According to r²SCAN, Ba3 O5 Se1 Tl2 (#123) has a volume of 20.2 Å³ per atom.
At the N12 level, F3 Fr1 Pb1 (#161) shows a volume of 22.6 Å³ per atom.
According to AM05, AgAlSiSe4 (I-4) has a volume of 24.3 Å³ per atom.
According to r²SCAN, cesium bromide (#160) has a volume of 48.7 Å³ per atom.
According to MS-PBEl, CoPS (Pmn21) (+2% uniaxial strain along [100]) has a volume of 13.6 Å³ per atom.
According to r2SCAN0, In3 N8 Sc5 (#166) has a volume of 11.7 Å³ per atom.
At the r²SCAN level, As3 Ga1 In3 P1 (#25) shows a volume of 26.2 Å³ per atom.
According to BEEF-vdW, LiAgAl2Se4 (I-42m) has a volume of 24.6 Å³ per atom.
According to PET-MAD-S 1.6+D3(BJ) (machine-learned potential), Be2HgZnS4 (R3m) has a volume of 18.0 Å³ per atom.
According to GGA-PBEsol, As1 Ga3 In1 N3 (#156) has a volume of 14.8 Å³ per atom.
According to GGA-PBEsol, Al1 Co1 La1 (#12) has a volume of 19.4 Å³ per atom.
According to r²SCAN, Ag1 Al1 Sc1 (#38) has a volume of 18.8 Å³ per atom.
In experiments on unstrained AgAlSe2 (I-42d), the volume is 23.83 Å³/atom (diffraction). According to MACE-MPA-0+D3(BJ) (machine-learned potential), silver aluminum selenide (#115) (under biaxial strain of -1.2% in the (001) plane) has a volume of 23.9 Å³ per atom.
At the HSE level, C6 Nb1 Ta3 V2 (#156) shows a volume of 10.3 Å³ per atom.
According to BEEF-vdW, Ba2 Fe1 O6 Ti1 (#225) has a volume of 13.0 Å³ per atom.
At the rigid-ion Morse (force field) level, Ba4 Ge3 O10 (#139) shows a volume of 13.1 Å³ per atom.
At the GGA-PBEsol level, Al1 Cu1 Mo6 (#200) shows a volume of 14.6 Å³ per atom.
At the HSE level, dimanganese nitride (#194) (under biaxial strain of +2.4% in the (0001) plane) shows a volume of 8.8 Å³ per atom.
At the r²SCAN level, Ca1 Ga1 O1 P1 (#156) shows a volume of 17.9 Å³ per atom.
According to GGA-PBEsol, Ca1 N2 Sn1 (#129) has a volume of 15.6 Å³ per atom.
At the r²SCAN level, TaNbCuNi (P4mm) shows a volume of 14.7 Å³ per atom.
According to GGA-PBEsol, HgGeO3 (R-3c) has a volume of 10.8 Å³ per atom.
In the lab, ScGa3 (Pm-3m) shows a volume of 17.17 Å³/atom (diffraction). According to HISS, ScGa3 (Fm-3m) has a volume of 18.4 Å³ per atom.
At the WC level, H6 Pd1 Sr1 (#166) ([0001] axis strained uniaxially by -0.75%) shows a volume of 9.7 Å³ per atom.